Computed values

vdW-DF2 predicts that C16 Zr2Ni (I4/mcm) has a net magnetic moment of 0.00 μB per atom.
HSEsol predicts that BiMn2O5 (#55) has an isotropic shear modulus of 79.8 GPa, an isotropic Young's modulus of 205 GPa, an isotropic Poisson's ratio of 0.284, an elastic constant C11 of 175 GPa, an elastic constant C12 of 116 GPa and an elastic constant C13 of 94.2 GPa.
B3LYP gives rutile titanium dioxide (remark: of the electrons alone, at long wavelengths) a refractive index of 2.50 and a birefringence of 0.239. In experiments on TiO2 (P42/mnm), the refractive index is 2.903 (rutile, at 589 nm, higher of two principal indices) and the size of the birefringence is 0.287 (rutile, visible).
DFT (LDA) gives Ba2CuTeO6 (#12) (remark: without LO-TO splitting) a highest zone-center phonon frequency of 670 cm⁻¹.
rev-vdW-DF2 gives TlAsSe2 (#14) a formation energy of -0.23 eV per atom.
r2SCAN+D4 predicts that tetragonal zinc fluoride has a formation energy of -2.61 eV per atom. Experiment gives it a formation enthalpy of -764.4 kJ/mol (298 K, fluorine bomb calorimetry).
PBEsol, Reuss's bound, as under hydrostatic pressure gives CsTi3Bi5 (#191) a bulk modulus of 19 GPa.
DFT-PBEsol gives Dy3Ga5O12 garnet a formation energy of -2.64 eV per atom.
DFT-PBE gives alpha-zinc phosphide (#137) a formation energy of -0.21 eV per atom. As measured, it has a formation enthalpy of -39.5 kcal/mol (tetragonal, 298 K, from red phosphorus).
BEEF-vdW gives BaCu2GeS4 (#152) a volume of 22.6 Å³ per atom. In the lab, BaCu2GeS4 (P31) shows a volume of 21.65 Å³/atom (diffraction).
DFT-PBEsol gives brownmillerite dicalcium ferrite an isotropic shear modulus of 50.2 GPa, an isotropic Young's modulus of 133 GPa, an isotropic Poisson's ratio of 0.329, an elastic constant C11 of 187 GPa, an elastic constant C12 of 95.9 GPa and an elastic constant C13 of 91.6 GPa.
r2SCAN+rVV10, corrected for spin-orbit coupling gives Cu3SbSe4 (I-42m) a formation energy of -0.21 eV per atom. Experiment gives it a formation enthalpy of -178.6 kJ/mol (powder, 298 K, EMF).